DFT results

crystal  space group  case  observed  functional  remark  result
B2Fe  Pnma, No. 62  (010) biaxial strain, ε∥ = +2%, ε⊥ = 0  -  r²SCAN  -  mean distance to the nearest neighbour 1.836 Å; shortest distance from B to its first shell of neighbours 1.738 Å; longest distance from B to its first shell of neighbours 2.264 Å
CdCl2  R-3m, No. 166  +2% strain along the [11-20] axis, no transverse cell relaxation  unstrained CdCl2 (R-3m): band gap = 6.4 eV (single crystal, near-normal-incidence reflectance)  PBE+D3(BJ)  -  calculated band gap 3.37 eV
InLaO6Sc2  R3, No. 146  -  -  MACE-MPA-0 (machine-learned potential)  -  bulk modulus 123 GPa
ordered Pt2Sn1.5Si1.5  P-6m2, No. 187  -  -  PET-MAD-S 1.6 (machine-learned potential)  -  formation energy -0.41 eV/atom
PdPt3Si4  Pm, No. 6  -  -  SevenNet-0 (machine-learned potential)  without LO-TO splitting  highest zone-center phonon frequency 333 cm-1
Al2Bi3In  P3m1, No. 156  -  -  GGA-PBE  -  density of states within about 0.2 eV of the Fermi level 0.539 states/eV per atom
FeMnPt6  P4/mmm, No. 123  -  -  PET-OMat-S (machine-learned potential)  -  lowest optical phonon at the zone centre (negative if imaginary) 75.63 cm⁻¹
AlCu  P-6m2, No. 187  uniaxially strained by -2% along [1-100]  unstrained AlCu (C2/m): volume = 14.03 Å³/atom (diffraction)  EAM (force field)  -  volume 12.8 Å³/atom
NbO6Sr2Zr  P4/mmm, No. 123  -  -  LDA  doubtful: it includes the strain energy of another functional's geometry  formation energy -3.40 eV/atom
CuLiPt  Imma, No. 74  -  -  LDA  -  calculated band gap 0.00 eV
Al2As2GaP  Cm, No. 8  (001) plane strained biaxially by -0.75%  -  HSE06  -  calculated band gap 2.03 eV
InAlPAs  R3m  +6.75% shear strain between [1-100] and [0001]  -  HSE06+D3(BJ)  -  calculated smallest direct gap 1.327 eV
Ni5SiZn4  P4/mmm, No. 123  -  -  GGA-PBE  -  formation energy -0.31 eV/atom
hcp Ru  -  (10-10) plane strained biaxially by +1.5%  -  LDA  -  density of states within about 0.2 eV of the Fermi level 0.803 states/eV per atom; mean Fermi velocity 6.573 10⁵ m/s; energy relative to the unstrained cell 12.58 meV/atom; mean in-plane stress, positive in tension 10.80 GPa
β-Hg2MoO4  P2_1/c, No. 14  uniaxially strained by +0.8% along [001]  -  r2SCAN+D3(BJ)  -  calculated band gap 2.12 eV
ordered Hf0.4Zr0.6N  R-3m, No. 166  (0001) plane strained biaxially by +3%  -  r²SCAN  -  density of states within about 0.2 eV of the Fermi level 0.317 states/eV per atom